Mg2RuIn2Ga (space group C2/m)
functional: DFT (r2SCAN)
density: 6.387 g/cm³
mean NN distance: 2.777 Å
unit cell dimension a: 9.144 Å
cell length b: 5.856 Å
lattice parameter c: 5.238 Å
conventional-cell β: 123.6 °

VPd2Zn (space group #69)
functional: DFT-PBEsol
density: 9.845 g/cm³
mean NN distance: 2.676 Å
unit cell dimension a: 5.484 Å
cell length b: 5.493 Å
lattice parameter c: 7.373 Å
average nearest-neighbor distance at the 12-coordinate Zn site: 2.699 Å

MgSn2As2 (space group #36)
functional: DFT-PBEsol
density: 5.667 g/cm³
mean NN distance: 2.771 Å
unit cell dimension a: 4.399 Å
cell length b: 16.20 Å
lattice parameter c: 6.771 Å
average distance from the As site to the atoms in its nearest-neighbour shell: 2.916 Å

LaO2 (space group Fm-3m)
functional: DFT (r2SCAN)
density: 6.019 g/cm³
mean NN distance: 2.483 Å
unit cell dimension a: 5.735 Å
shortest La nearest-neighbor distance: 2.483 Å

Zr2VMo3N6 (space group P312)
functional: DFT (r2SCAN)
density: 7.983 g/cm³
mean NN distance: 2.174 Å
unit cell dimension a: 5.048 Å
lattice parameter c: 5.704 Å
average nearest-neighbor distance at the 6-coordinate V site: 2.141 Å

MgZn2SeTe2 (space group #156)
functional: DFT (r2SCAN)
density: 4.806 g/cm³
mean NN distance: 2.579 Å
unit cell dimension a: 4.286 Å
lattice parameter c: 10.63 Å
average nearest-neighbor distance at the 4-coordinate Mg site: 2.736 Å

Na2SnO3 (space group #15)
functional: DFT (r2SCAN)
density: 4.034 g/cm³
mean NN distance: 2.079 Å
unit cell dimension a: 10.04 Å
cell length b: 6.811 Å
lattice parameter c: 5.749 Å
conventional-cell β: 117.0 °

Pt3VSe2Te6 (space group #156)
functional: r2SCAN+rVV10
density: 8.710 g/cm³
mean NN distance: 2.679 Å
unit cell dimension a: 3.767 Å
lattice parameter c: 24.20 Å
average nearest-neighbor distance at the 6-coordinate V site: 2.737 Å

SrI2 (space group R-3m)
functional: r2SCAN+rVV10
density: 4.135 g/cm³
mean NN distance: 3.289 Å
unit cell dimension a: 4.772 Å
lattice parameter c: 20.86 Å
average nearest-neighbor distance at the 6-coordinate Sr site: 3.289 Å
measured: SrI2 (Pbca): density = 4549 kg/m³ (298 K)

NaSnAs (space group #186)
functional: r2SCAN+D3(BJ)
density: 4.520 g/cm³
mean NN distance: 2.795 Å
unit cell dimension a: 4.010 Å
lattice parameter c: 11.43 Å
average nearest-neighbor distance at the 3-coordinate As site: 2.691 Å
measured: a = 4.015, c = 11.766 Å (single crystal, 300 K, single-crystal X-ray diffraction)

Ru3Zn (space group I4/mmm)
functional: DFT (r2SCAN)
density: 11.34 g/cm³
mean NN distance: 2.602 Å
unit cell dimension a: 3.680 Å
lattice parameter c: 7.968 Å
average nearest-neighbor distance at the 12-coordinate Ru site: 2.675 Å

Ti2PtAuIn2 (space group #187)
functional: DFT (r2SCAN)
density: 11.12 g/cm³
mean NN distance: 2.703 Å
unit cell dimension a: 4.641 Å
lattice parameter c: 5.745 Å
average nearest-neighbor distance at the 11-coordinate Au site: 2.928 Å

WCrN (space group #129)
functional: DFT (r2SCAN)
density: 13.04 g/cm³
mean NN distance: 2.068 Å
unit cell dimension a: 2.951 Å
lattice parameter c: 7.306 Å
average nearest-neighbor distance at the 5-coordinate W site: 2.156 Å

IrPt2Al3 (space group #65)
functional: DFT (r2SCAN)
density: 13.01 g/cm³
mean NN distance: 2.620 Å
unit cell dimension a: 4.397 Å
cell length b: 13.24 Å
lattice parameter c: 2.910 Å
average nearest-neighbor distance at the 8-coordinate Pt site: 2.647 Å

Cd7Sn3 (space group #12)
functional: DFT-PBEsol
density: 8.286 g/cm³
mean NN distance: 3.125 Å
unit cell dimension a: 16.18 Å
cell length b: 4.481 Å
lattice parameter c: 6.458 Å
conventional-cell β: 101.9 °

Sn3MoS6Se2 (space group #156)
functional: r2SCAN+rVV10
density: 4.894 g/cm³
mean NN distance: 2.553 Å
unit cell dimension a: 3.604 Å
lattice parameter c: 24.20 Å
average nearest-neighbor distance at the 6-coordinate Mo site: 2.535 Å

ordered Hg0.25Mg0.25Zn0.5Se0.25Te0.75 (space group #6)
functional: hybrid DFT (HSE06)
density: 5.646 g/cm³
mean NN distance: 2.636 Å
unit cell dimension a: 7.555 Å
cell length b: 4.395 Å
lattice parameter c: 7.655 Å
conventional-cell β: 108.9 °

WAs (space group #129)
functional: DFT (r2SCAN)
density: 13.67 g/cm³
mean NN distance: 2.562 Å
unit cell dimension a: 3.271 Å
lattice parameter c: 5.874 Å
average nearest-neighbor distance at the 14-coordinate As site: 2.922 Å

Al4As3Sb (space group R3m)
functional: DFT (r2SCAN)
density: 3.858 g/cm³
mean NN distance: 2.481 Å
unit cell dimension a: 4.102 Å
lattice parameter c: 40.27 Å
average nearest-neighbor distance at the 4-coordinate Al site: 2.515 Å

ordered Cd0.5Hg0.5Se0.5Te0.5 (space group #24)
functional: DFT (r2SCAN)
density: 6.699 g/cm³
mean NN distance: 2.717 Å
unit cell dimension a: 6.369 Å
cell length b: 6.372 Å
lattice parameter c: 12.70 Å
average nearest-neighbor distance at the 4-coordinate Hg site: 2.767 Å

MgCdZn3S5 (space group R3m)
functional: DFT (r2SCAN)
density: 3.851 g/cm³
mean NN distance: 2.371 Å
unit cell dimension a: 3.904 Å
lattice parameter c: 48.33 Å
average nearest-neighbor distance at the 4-coordinate S site: 2.402 Å

In2Al4AsPSb4 (space group #8)
functional: DFT (r2SCAN)
density: 4.510 g/cm³
mean NN distance: 2.608 Å
unit cell dimension a: 22.57 Å
cell length b: 4.310 Å
lattice parameter c: 7.462 Å
conventional-cell β: 109.3 °

NiZn2 (space group #164)
functional: DFT (r2SCAN)
density: 8.353 g/cm³
mean NN distance: 2.485 Å
unit cell dimension a: 2.641 Å
lattice parameter c: 6.237 Å
average nearest-neighbor distance at the 12-coordinate Ni site: 2.563 Å

ScTiB4 (space group #191), 1/1 superlattice
functional: DFT (r2SCAN)
density: 4.076 g/cm³
mean NN distance: 2.001 Å
unit cell dimension a: 3.073 Å
lattice parameter c: 6.778 Å
average nearest-neighbor distance around Ti (CN = 12): 2.389 Å
average nearest-neighbor distance around Sc (CN = 12): 2.520 Å

Nb3VS10 (space group #6)
functional: r2SCAN+D3(BJ)
density: 3.438 g/cm³
mean NN distance: 2.240 Å
unit cell dimension a: 7.811 Å
cell length b: 4.652 Å
lattice parameter c: 8.645 Å
conventional-cell β: 91.36 °

BaO2 (space group #63)
functional: DFT-PBEsol
density: 4.705 g/cm³
mean NN distance: 1.854 Å
unit cell dimension a: 5.990 Å
cell length b: 7.728 Å
lattice parameter c: 5.165 Å
average nearest-neighbor distance at the 8-coordinate Ba site: 2.672 Å
measured: BaO2 (tetragonal, I4/mmm): density = 5.43 g/cm³

L21 MnRu2Sb
functional: DFT (r2SCAN)
density: 10.54 g/cm³
mean NN distance: 2.687 Å
unit cell dimension a: 6.204 Å
average nearest-neighbor distance at the 8-coordinate Ru site: 2.687 Å
measured: a = 6.201 Å (L21, 298 K)

PbSiO4 (space group #20)
functional: DFT (r2SCAN)
density: 5.607 g/cm³
mean NN distance: 1.709 Å
cell length b: 7.301 Å
lattice parameter c: 7.854 Å
average nearest-neighbor distance at the 4-coordinate Pb site: 2.074 Å

chalcopyrite-type NaPN2
functional: DFT-PBEsol
density: 3.148 g/cm³
mean NN distance: 1.833 Å
unit cell dimension a: 4.966 Å
lattice parameter c: 7.011 Å
average nearest-neighbor distance at the 4-coordinate Na site: 2.399 Å
measured: a = 4.972, c = 6.976 Å (quoted from Landskron et al.)

WMnFeAl (space group #216), (001) in-plane biaxial strain of +1%
functional: DFT (r2SCAN)
density: 10.71 g/cm³
mean NN distance: 2.530 Å
shortest W–X distance (X in the first shell): 2.530 Å
maximum first-shell W–neighbour separation r_max: 2.530 Å
εzz (z normal to the (001) plane): -0.639 %

Zn4LaCd (space group P4/mmm)
functional: DFT (r2SCAN)
density: 7.413 g/cm³
mean NN distance: 2.792 Å
unit cell dimension a: 3.326 Å
lattice parameter c: 10.38 Å
average nearest-neighbor distance at the 13-coordinate Zn site: 3.033 Å

Ti3Ru (space group P4/mmm)
functional: DFT (r2SCAN)
density: 6.439 g/cm³
mean NN distance: 2.693 Å
unit cell dimension a: 3.061 Å
lattice parameter c: 6.736 Å
shortest Ru nearest-neighbor distance: 2.641 Å